First-principles data

[r²SCAN+rVV10] alpha-NbO₂: vL = 7.84 km/s, transverse sound velocity = 3.91 km/s, T_Debye = 572 K; vs experiment: longitudinal speed of sound 7.832 km/s (tetragonal, 296 K, Hill average from single-crystal constants, ultrasonic pulse), transverse speed of sound 4.069 km/s (tetragonal, 298 K, Hill average from single-crystal constants, ultrasonic pulse), Debye temperature 594.8 K (tetragonal, 296 K, from elastic constants, Hill average of measured single-crystal constants)
[LAK] AuBe5-type ZrNi5 (F-43m): vL = 6.01 km/s, transverse sound velocity = 3.37 km/s, T_Debye = 474 K; vs experiment: Debye temperature 485 K (AuBe5 type)
[RPBE] AlB2-type CrB₂: vL = 9.57 km/s, transverse sound velocity = 5.90 km/s, T_Debye = 966 K; vs experiment: Debye temperature 690 K (calorimetric, corrected for antiferromagnetic magnon contribution, low-temperature heat capacity)
[r²SCAN+D3] CrB-type NbB (Cmcm): vL = 8.64 km/s, transverse sound velocity = 5.34 km/s, T_Debye = 780 K; vs experiment: Debye temperature 566 K (0 K)
[vdW-DF-cx] beta-GaS (P63/mmc): vL = 3.95 km/s, transverse sound velocity = 2.35 km/s, T_Debye = 254 K; vs experiment: Debye temperature 215 K (hexagonal)
[revPBE+D3] rock-salt CaO (Fm-3m): vL = 7.95 km/s, transverse sound velocity = 4.82 km/s, T_Debye = 663 K; vs experiment: longitudinal speed of sound 8.12 km/s (298 K), transverse speed of sound 4.739 km/s (rock salt, 273 K, Hill average of single-crystal constants, ultrasonic pulse), Debye temperature 671 K (300 K, from elastic constants)
[vdW-DF-cx] orthorhombic LuNiSi₃ (Cmmm): vL = 6.06 km/s, transverse sound velocity = 3.60 km/s, T_Debye = 474 K
[optB86b-vdW] diamond cubic Si: vL = 8.71 km/s, transverse sound velocity = 5.22 km/s, T_Debye = 627 K; vs experiment: longitudinal speed of sound 8433 m/s (diamond structure), transverse speed of sound 5.41 km/s, Debye temperature 645 K (compiled low-temperature limit)
[DFT-PBE] tetragonal LaCoGe₃ (I4mm): vL = 4.78 km/s, transverse sound velocity = 2.73 km/s, T_Debye = 338 K
[r²SCAN+D4] chalcopyrite CdSiP₂: vL = 5.97 km/s, transverse sound velocity = 3.27 km/s, T_Debye = 389 K; vs experiment: Debye temperature 282 K (chalcopyrite)
[PBE+D3] A15 V₃Ga: vL = 5.64 km/s, transverse sound velocity = 2.01 km/s, T_Debye = 285 K; vs experiment: Debye temperature 310 K (calorimetric, 0 K value, argon-quenched from 1250 °C)
[rVV10] half-Heusler TiNiSn: vL = 5.48 km/s, transverse sound velocity = 3.05 km/s, T_Debye = 388 K; vs experiment: Debye temperature 417 K (calorimetric, low-temperature specific heat)
[rVV10] bromargyrite (AgBr): vL = 3.07 km/s, transverse sound velocity = 1.27 km/s, T_Debye = 145 K; vs experiment: longitudinal speed of sound 2.9 km/s, Debye temperature 150 K
[vdW-DF2] alpha-Ti (P6₃/mmc): vL = 6.08 km/s, transverse sound velocity = 3.12 km/s, T_Debye = 397 K; vs experiment: longitudinal speed of sound 6.07 km/s (polycrystal, 295 K), transverse speed of sound 3.12 km/s, Debye temperature 420 K (low-temperature value)
[vdW-DF-cx] orthorhombic CaMgSi (Pnma): vL = 6.91 km/s, transverse sound velocity = 4.31 km/s, T_Debye = 500 K
[RPBE] body-centered cubic V: vL = 6.01 km/s, transverse sound velocity = 2.43 km/s, T_Debye = 337 K; vs experiment: longitudinal speed of sound 6.15 km/s, transverse speed of sound 2.78 km/s (polycrystal, 295 K, ultrasonic interferometry), Debye temperature 383 K (A2)
[DFT-r2SCAN] bcc Ta: vL = 4.19 km/s, transverse sound velocity = 2.00 km/s, T_Debye = 255 K; vs experiment: longitudinal speed of sound 4240 m/s (293 K), transverse speed of sound 2.09 km/s (isotropic, derived from tabulated elastic moduli), Debye temperature 230 K (calorimetric, low temperature)
[DFT-PBE] HfRh (Pm-3m): vL = 3.97 km/s, transverse sound velocity = 1.35 km/s, T_Debye = 167 K; vs experiment: HfRh (phase not stated): Debye temperature 270 K (calorimetric, annealed 3 h at 1600 C)
[vdW-DF2] tetragonal PdPb₂ (I4/mcm): vL = 2.36 km/s, transverse sound velocity = 0.894 km/s, T_Debye = 98.7 K; vs experiment: Debye temperature 147 K (single crystal, calorimetric, normal-state low-temperature specific heat)
[rVV10] Ca3Al2Si3O12 (Ia-3d): vL = 9.11 km/s, transverse sound velocity = 5.33 km/s, T_Debye = 799 K; vs experiment: longitudinal speed of sound 9.31 km/s (grossular, 298 K, Voigt-Reuss-Hill average), transverse speed of sound 5.5 km/s (from the shear modulus), Debye temperature 824 K (grossular garnet, 300 K)
[vdW-DF2] stage-1 RbC₈: vL = 8.56 km/s, transverse sound velocity = 5.22 km/s, T_Debye = 291 K; vs experiment: Debye temperature 361.9 K (calorimetric, low-temperature calorimetry)
[optB86b-vdW] chalcopyrite ZnSnAs₂: vL = 4.26 km/s, transverse sound velocity = 2.39 km/s, T_Debye = 266 K; vs experiment: transverse speed of sound 2.49 km/s, Debye temperature 271 K (chalcopyrite, calorimetric, 0 K value, low-temperature specific heat)
[MS2] V2C (Pbcn): vL = 8.56 km/s, transverse sound velocity = 4.63 km/s, T_Debye = 696 K; vs experiment: V2C (phase not stated): Debye temperature 490 K (calorimetric, low-temperature specific heat)
[rev-vdW-DF2] monoclinic La₂O₂(SO₄) (C2/c): vL = 5.50 km/s, transverse sound velocity = 2.77 km/s, T_Debye = 384 K; vs experiment: Debye temperature 360 K (powder, calorimetric, common value for Y, La and Eu compounds, +/-50 K, heat-pulse calorimetry)
[rev-vdW-DF2] hexagonal CeNi₂Al₃ (P6/mmm): vL = 6.04 km/s, transverse sound velocity = 3.52 km/s, T_Debye = 460 K
[r²SCAN+D3] tistarite (Ti₂O₃): vL = 8.87 km/s, transverse sound velocity = 4.58 km/s, T_Debye = 701 K; vs experiment: longitudinal speed of sound 8.535 km/s (α-Al2O3 type, 296 K, Hill average of single-crystal constants, ultrasonic pulse), transverse speed of sound 4.529 km/s (α-Al2O3 type, 300 K, Hill average of single-crystal constants, ultrasonic pulse), Debye temperature 674 K (calorimetric, specific heat)
[r²SCAN+rVV10] type-I clathrate Ba₄Cu₃Ge₂₀: vL = 4.33 km/s, transverse sound velocity = 2.37 km/s, T_Debye = 279 K; vs experiment: Debye temperature 283 K (clathrate, X-ray powder diffraction)
[LAK] chalcopyrite CuGaSe₂: vL = 4.56 km/s, transverse sound velocity = 2.53 km/s, T_Debye = 292 K; vs experiment: Debye temperature 275 K (chalcopyrite)
[AM05] fluorite-type AuIn₂: vL = 3.06 km/s, transverse sound velocity = 1.47 km/s, T_Debye = 172 K; vs experiment: Debye temperature 187 K (CaF2 type, calorimetric, from 1.4-4.2 K heat capacity, low-temperature calorimetry)
[DFT-r2SCAN] C40 VSi₂ (P6₄22): vL = 9.21 km/s, transverse sound velocity = 5.84 km/s, T_Debye = 824 K; vs experiment: longitudinal speed of sound 8.757 km/s (ultrasonic), transverse speed of sound 5.535 km/s (ultrasonic), Debye temperature 660 K (calorimetric, low-temperature specific heat)
[PBE+D3] hcp Co (P63/mmc): vL = 6.48 km/s, transverse sound velocity = 3.55 km/s, T_Debye = 535 K; vs experiment: longitudinal speed of sound 5.88 km/s (293 K), transverse speed of sound 3000 m/s, Debye temperature 385 K (hex)
[rVV10] chalcopyrite CuInS2 (I-42d): vL = 4.61 km/s, transverse sound velocity = 2.29 km/s, T_Debye = 269 K; vs experiment: Debye temperature 273 K (T -> 0 K)